Computed values

brownmillerite Co2Sr2O5 (#46) by BEEF-vdW => lattice parameter a 16.465 Å, lattice parameter b 5.494 Å, c-axis length 5.409 Å; vs experiment: a = 5.47, b = 5.574, c = 15.745 Å (brownmillerite, on the paper's own axes)
Zn2MoO4(SeO3) (P21), on the r2SCAN structure by an optimally tuned hybrid with spin-orbit coupling => theoretical energy band gap 6.10 eV